[SevenNet-0 (machine-learned potential)] Y8Te3 (R-3m, no. 166): volume = 32 Å³ per atom
[r2SCAN] BaCr2O5 (Pmmn), +4.5% uniaxial strain along [001]: volume = 14 Å³ per atom
[optB88-vdW] AlCdCuO3 (Cm, no. 8) (remark: doubtful: it includes the strain energy of another functional's geometry): formation energy = -1.9 eV per atom
[AM05] Al4Ga2P3Sb3 (Pmm2, no. 25): formation energy = -0.2 eV per atom
[r2SCAN+D3(BJ)] oxygen difluoride (Pnma, no. 62) (remark: doubtful: the pseudopotential, basis or grid may have caused an error): lattice constant a = 9.581 Å, lattice constant b = 3.086 Å, lattice constant c = 5.309 Å, density = 2.285 g/cm³
[HSE06] Zn2PbTl2S4 (C2/m, no. 12), lattice fixed to that of Cs2PbZn2S4: theoretical smallest direct gap = 2.334 eV
[r2SCAN] TiAgCu3Te4 (I222, no. 23), -0.8% equibiaxial strain in (001): lattice constant a = 5.950 Å, lattice constant b = 6.185 Å, lattice constant c = 12.11 Å, density = 6.385 g/cm³, mean distance to the nearest neighbour = 2.582 Å, shortest distance from Ti to its first shell of neighbours = 2.674 Å
[MACE-MPA-0 (machine-learned potential)] CrMo5 (C2/m, no. 12): formation energy = 0.1 eV per atom
[HSEsol] Cu2CaO2 (I41/amd, no. 141): theoretical smallest direct gap = 2.682 eV
[LDA] Tl2Co2Ir2ZrHf (P-4m2, no. 115): magnetic moment = 0.2 μB per atom
[r2SCAN] Mo5Ti3 (P4/mmm, no. 123), +2.4% equibiaxial strain in (110): strain normal to the (110) plane = -2.710 %
[PBEsol] MoWO6 (R3m, no. 160), -1.5% equibiaxial strain in (0001): theoretical smallest direct gap = 1.920 eV
[PBEsol] RuNi3Ge2Si2 (Amm2), +2% uniaxial strain along [010]: volume = 13 Å³ per atom
[HSE06] UNa2F8 (I4/mmm, no. 139), +1.2% equibiaxial strain in (001): lattice constant a = 5.676 Å, lattice constant c = 10.44 Å, density = 4.304 g/cm³, mean distance to the nearest neighbour = 2.168 Å, shortest distance from F to its first shell of neighbours = 2.104 Å, longest distance from F to its first shell of neighbours = 2.104 Å; vs measured: unstrained UNa2F8 (I4/mmm): a = 5.27, c = 11.2 Å (single crystal, X-ray diffraction)
[PBE0@PBE] LaSO (Cmce, no. 64), -2.4% equibiaxial strain in (010): theoretical band gap = 3.4 eV; vs measured: LaSO (Cmce): optical gap 2.56 eV (the onset of absorption within the sulphur pairs, at an unstated temperature, by diffuse reflectance, on a powder)
[GW (G0W0@r2SCAN)] HgSnPb3Se5 (R3m, no. 160): theoretical smallest direct gap = 0.605 eV